{"compound": "hexagonal ordered Ta₀.₅Nb₀.₅B₂", "space_group": "P6/mmm", "system": "2 + 2 superlattice", "method": "r2SCAN meta-GGA", "volume [Å³/atom]": 9.2}
{"compound": "tetragonal AgCuCo₄", "space_group": "P4/nmm", "system": "2 + 2 superlattice", "method": "SevenNet-0 (machine-learned potential)", "remark": "doubtful: it relaxed to a cell whose proportions differ from the given one's by over 8%", "volume [Å³/atom]": 12.1}
{"compound": "rhombohedral RhCsS₂", "space_group": "R3̄m", "method": "PET-OMat-S (machine-learned potential)", "volume [Å³/atom]": 22.8}
{"compound": "monoclinic ordered Ti₃Sn₀.₅Ge₀.₅N", "space_group": "C2/m", "system": "2 + 2 superlattice", "method": "DFT (PBEsol)", "volume [Å³/atom]": 13.8}
{"compound": "TaNbPt2Se6Te2", "space_group": "P3m1", "system": "2 + 2 superlattice", "method": "rVV10", "volume [Å³/atom]": 24.2}
{"compound": "AgAuZnGeTe4", "space_group": "P2", "system": "2 + 2 superlattice", "method": "optPBE-vdW", "volume [Å³/atom]": 31.7}
{"compound": "half-Heusler PtYbSb", "method": "HISS", "volume [Å³/atom]": 24.1}
{"compound": "AlGaTe2", "space_group": "P4/nmm", "system": "4 + 4 superlattice", "method": "SevenNet-0 (machine-learned potential)", "volume [Å³/atom]": 28.0}
{"compound": "hexagonal InAu₃Cu₃Ag", "space_group": "P6̄m2", "system": "1 + 1 superlattice", "method": "PET-MAD-S 1.6 (machine-learned potential)", "volume [Å³/atom]": 16.0}
{"compound": "hcp Cu", "experimental value": "Cu (Fm-3m): volume = 11.81 Å³/atom (diffraction)", "method": "CHGNet 0.3.0 (machine-learned potential)", "volume [Å³/atom]": 11.8}
{"compound": "CsKNb2N4", "space_group": "F-43m", "method": "SevenNet-0 (machine-learned potential)", "volume [Å³/atom]": 22.6}
{"compound": "monoclinic ordered K₀.₅Rb₀.₅GdSeS", "space_group": "Pm", "system": "2 + 2 superlattice", "method": "DFT (PBEsol)", "volume [Å³/atom]": 28.0}
{"compound": "tetragonal GaCoFeGe", "space_group": "P4/nmm", "system": "1 + 1 superlattice", "method": "MACE-MPA-0 (machine-learned potential)", "volume [Å³/atom]": 11.9}
{"compound": "Ag2Au2SnGeO4", "space_group": "C2", "system": "1 + 1 superlattice", "method": "r2SCAN meta-GGA", "volume [Å³/atom]": 16.4}
{"compound": "Hf4Co2NiPt", "space_group": "Pm", "system": "1 + 1 superlattice", "method": "DFT (PBEsol)", "volume [Å³/atom]": 16.1}
{"compound": "Al2PSb", "space_group": "R-3m", "method": "DFT (PBEsol)", "volume [Å³/atom]": 19.3}
{"compound": "tetragonal ordered CdSi₀.₅Ge₀.₅N₂", "space_group": "I4̄", "system": "3 + 3 superlattice", "method": "PET-OMAD-S (machine-learned potential)", "volume [Å³/atom]": 12.4}
{"compound": "orthorhombic AlNiCuB₂", "space_group": "Cmmm", "system": "2 + 2 superlattice", "method": "PET-OMat-S (machine-learned potential)", "volume [Å³/atom]": 10.0}
{"compound": "monoclinic MgAgCa₂", "space_group": "P2₁/m", "method": "DFT (PBEsol)", "volume [Å³/atom]": 28.0}
{"compound": "monoclinic Pd₂Pt₂Mo", "space_group": "C2/m", "method": "EAM (force field)", "volume [Å³/atom]": 15.2}
{"compound": "MnP-type IrSi", "space_group": "Pnma", "experimental value": "volume = 13.99 Å³/atom (diffraction)", "method": "HSEsol", "volume [Å³/atom]": 13.7}
{"compound": "tetragonal AuAgTa₆", "space_group": "P4/mmm", "system": "2 + 2 superlattice", "method": "EAM (force field)", "volume [Å³/atom]": 18.3}
{"compound": "monoclinic Cd₃Mg₃SeSTe₄", "space_group": "Cm", "system": "1 + 1 superlattice", "method": "r2SCAN meta-GGA", "volume [Å³/atom]": 31.2}
{"compound": "C54 TiGe2", "space_group": "Fddd", "experimental value": "volume = 15.97 Å³/atom (diffraction)", "method": "r2SCAN meta-GGA", "volume [Å³/atom]": 15.8}